Simulation summary

## YScHf2O7 (C2)
DFT-PBEsol results
formation energy per atom: -3.5 eV atom⁻¹

## GeSiO4 (I-4, No. 82), -3% equibiaxial strain in (001)
PBE0 results
calculated minimum direct energy gap: 7.434 eV

## La2ScAlO6 (I4/m), +1.5% biaxial strain in the (100) plane
PET-MAD-S 1.6 (machine-learned potential) results
cell volume per atom: 12 Å^3/atom

## InGaScAlO6 (Cm, No. 8), +1.2% equibiaxial strain in (001)
DFT-PBE results
calculated energy gap: 2.7 eV

## Pd4BC (I422)
DFT-PBEsol results
electronic DOS in a window of about ±0.2 eV centered on the Fermi energy: 0.408 states/eV per atom

## YGaO3 (R32, No. 155)
DFT-PBE results
m_e*: 0.36 m₀

## GaAlAs2 (P3m1, No. 156)
DFT-PBEsol results
formation energy per atom: -0.4 eV atom⁻¹

## hexagonal tungsten silicide, biaxially strained by -3.6% in the (0001) plane, cell otherwise fixed
DFT-HSE06 results
calculated energy gap: 0.6 eV
experiment: WSi2 (hexagonal, P6222): band gap 0.4 eV (film, thermal gap from intrinsic region above 800 K, metastable phase, sheet resistivity vs temperature)

## 14H-carborundum, uniaxially strained by +1.6% along [11-20]
DFT-PBEsol results
cell volume per atom: 10 Å^3/atom
experiment: unstrained SiC (P3m1): volume 10.35 Å³/atom (diffraction)

## beta-NiMn
DFT-r2SCAN results
magnetic moment: 2.4 μB per atom

## In3AlP3Sb (Pmm2, No. 25), lattice parameters set to In3AlAs3Sb values
DFT-PBEsol results
mean nearest-neighbour distance: 2.558 Å
average distance from the P site to its 4 nearest neighbors: 2.603 Å

## SrAl2HfO6 (P4/mmm)
DFT-PBE results
calculated energy gap: 2.2 eV